DFT results

* Sc2MgO4 in Fd-3m, No. 227: r²SCAN density 3.55 g/cm3, energy relative to the most stable decomposition products 47 meV per atom, E_coh 6.57 eV/atom
* Al2Ga4O9 in C2/m, No. 12, V(O) (q = 0), O-rich: HSE06 defect formation energy 4.2 eV
* Al2Co in Fm-3m, No. 225, (111) slab, no spin: r²SCAN specific surface energy 1.6 J m⁻²
* AgCd2GaS4 in Pmn21: r2SCANh average volume per atom 23 Å^3/atom; vs measured: volume = 23.30 Å³/atom (293 K, diffraction)
* CsI2 in I4/mmm, No. 139: r2SCAN+rVV10 formation energy from the elements -1.2 eV/atom
* Ir2Zr2Ca in I4/mmm, No. 139: r²SCAN bulk modulus B0 125 GPa
* monoclinic lanthanum niobate: r2SCAN+U formation energy from the elements -3.5 eV/atom
* TlYW2O8 in C2/c: DD-r2SCANH with spin-orbit coupling bandgap difference (lowest direct − fundamental, DD-r2SCANH) 0.09 eV
* Mo2LaO6 in P-31m, No. 162: r²SCAN (remark: the magnetic order is undecided) net magnetic moment μ 0.3 μ_B/atom
* ZnMgCaN2 in P3m1, No. 156: HSE06 formation energy from the elements -0.6 eV/atom
* CsCdNO3Cl2 in P63/mmc, No. 194: HSE06 computed smallest direct band-gap energy Eg,dir 5.30 eV
* CuNa2P in Cmcm, No. 63, (110) slab: r²SCAN specific surface energy 0.5 J m⁻²
* rubidium tetratitanate in C2/m, No. 12: HSE06 computed smallest direct band-gap energy Eg,dir 4.87 eV
* ordered Sc0.25Al0.75N in Amm2, No. 38, (100) slab: band alignment in G0W0 (on r2SCAN's bands) G₀W₀ ionization energy (IE) of the lowest-energy facet 6.35 eV, one-shot GW electron affinity at the most stable facet 1.78 eV
* MgSc2O in R-3m, No. 166: r²SCAN shear modulus 42 GPa, E-modulus 107 GPa
* Nb8Co8HgSr15O48 in I-4, No. 82: r2SCAN+U average volume per atom 12 Å^3/atom
* strontium zirconate in Cmcm, No. 63, (001) slab: r²SCAN specific surface energy 1.2 J m⁻²
* samarium aluminate in Pnma, No. 62, (121) slab: r²SCAN specific surface energy 1.6 J m⁻²
* Zr5ScN4 in C2/m, No. 12, anion: N: r²SCAN hydrolysis energy (forming NH3) -3.12 eV per H₂O
* Y3LaS6 in P21/m, No. 11: an optimally tuned hybrid with spin-orbit coupling computed VBM–CBM gap 2.3 eV
* ScAuO2 in P63/mmc, No. 194: DD-r2SCANH with spin-orbit coupling computed VBM–CBM gap 3.1 eV
* SnInSb in P3m1, No. 156: r2SCAN+rVV10 formation energy from the elements 0.0 eV/atom
* ordered CdSe0.2S0.8 in Cmc21, No. 36, carriers: holes: HSE06 smallest HSE06 direct gap between the top two valence bands near the band edge 0.02 eV
* Al2GaAg8 in P21/m, No. 11, (10-2) slab: r²SCAN specific surface energy 0.9 J m⁻²